Simulation summary

## TiW (Imma), on the lattice of TiV
SOGGA results
density of states N(E) averaged over approximately EF ± 0.2 eV: 1.103 states/eV per atom
average Fermi velocity: 4.014 10⁵ m/s

## CaPd2Sn (R-3m)
DFT-PBEsol results
density of states N(E) averaged over approximately EF ± 0.2 eV: 0.499 states/eV per atom
average Fermi velocity: 6.939 10⁵ m/s
Voigt–Reuss–Hill shear modulus: 30.56 GPa
VRH Young's modulus: 76.22 GPa
elastic modulus C11: 167.2 GPa
elastic modulus C12: 79.69 GPa

## hexagonal diamond silicon (P63/mmc), -1.5% biaxial strain in the (0001) plane
SCC-DFTB (tight binding) results
strain energy: 6.582 meV per atom
average in-plane stress (σxx + σyy)/2 (tensile > 0): -3.523 GPa

## AgYSSe (R3m)
DFT (LDA) results
hole effective mass (harmonic mean over directions): 0.286 mₑ

## LaCo2B2 (I4/mmm), -3% biaxial strain in the (001) plane
DFT-HSE06 results
V/N: 13 Å3/atom

## lithium hafnate (Cmmm)
optB86b-vdW results
V/N: 11 Å3/atom

## TiP-type ZrAs (P63/mmc)
SCAN+rVV10 results
density of states N(E) averaged over approximately EF ± 0.2 eV: 0.303 states/eV per atom

## Sr4CdCuP2As2 (Pm)
DFT-PBEsol results
bulk modulus: 40 GPa

## Sb2Sc2SeS3Te2 (Cm)
DFT (LDA) results
remark: doubtful: it includes the strain energy of another functional's geometry
mixing energy relative to SbScSe2Te and SbScS2Te in the Cm structure: 15.92 meV per atom

## lanthanum ditelluride (C2/m)
DFT-r2SCAN results
V/N: 37 Å3/atom
experimental value: LaTe2 (P4/nmm): volume 31.74 Å³/atom (diffraction)

## half-Heusler ScPtSn
DFT (LDA) results
formation energy per atom: -1.1 eV per atom

## CaAgSCl (R-3m)
TM results
hole effective mass (harmonic mean over directions): 0.995 mₑ

## SrHN (I4mm)
AFQMC results
cohesive energy Ec: 3.720 eV per atom

## ScRhCu2 (I4/mmm)
DFT-HSE06 results
remark: doubtful: it includes the strain energy of another functional's geometry
formation energy per atom: -0.6 eV per atom

## Ga3AlPBi3 (Pmm2)
DFT-r2SCAN results
crystallographic density Dx: 6.460 g/cc
average nearest-neighbor distance: 2.624 Å
length of lattice vector a: 4.315 Å
unit-cell parameter b: 4.335 Å
cell parameter along the c axis: 12.29 Å
mean bond length between the Bi site and its 4 nearest neighbours: 2.712 Å

## YScGa2N4 (C2/m)
DFT-PBEsol results
theoretical bandgap: 1.5 eV

## ZnCd2HgSe4 (Pmm2)
DFT-HSE06 results
theoretical bandgap: 1.2 eV

## Mg6HgS6Se (R3m)
DFT-PBEsol results
remark: without LO-TO splitting
ω_max(Γ): 404 cm⁻¹

## BaAgGaSn2 (I4mm)
PET-OMat-S (machine-learned potential) results
formation energy per atom: -0.4 eV per atom

## NaLiIn2O4 (I-4)
MACE-MPA-0 (machine-learned potential) results
remark: doubtful: the cell and its end members may not have kept one structure
mixing energy relative to NaInO2 and LiInO2 in the I-42d structure: 15.18 meV per atom

## niobium diphosphide (C2/m), +0.5% biaxial strain in the (001) plane
DFT-PBEsol results
remark: without LO-TO splitting
ω_max(Γ): 434 cm⁻¹

## ZrSn2Se6 (R-3)
r2SCAN+D3(BJ) results
theoretical smallest valence-to-conduction band gap at the same k-point: 0.712 eV

## VNi2Si2 (P4/mbm)
SOGGA11 results
V/N: 12 Å3/atom

## Mg4IrPtIn2 (P-6m2)
SCAN+rVV10 results
formation energy per atom: -0.6 eV per atom